Benchmark for Cs3NiO2 (P42/mnm)

Lattice constant a. Calculations give 6.565 Å with r2SCAN. Experiment gives 6.434 Å (298 K, powder X-ray diffraction).

Lattice constant c. Calculations give 7.758 Å with r2SCAN. In the lab it is 8.084 Å (298 K, powder X-ray diffraction).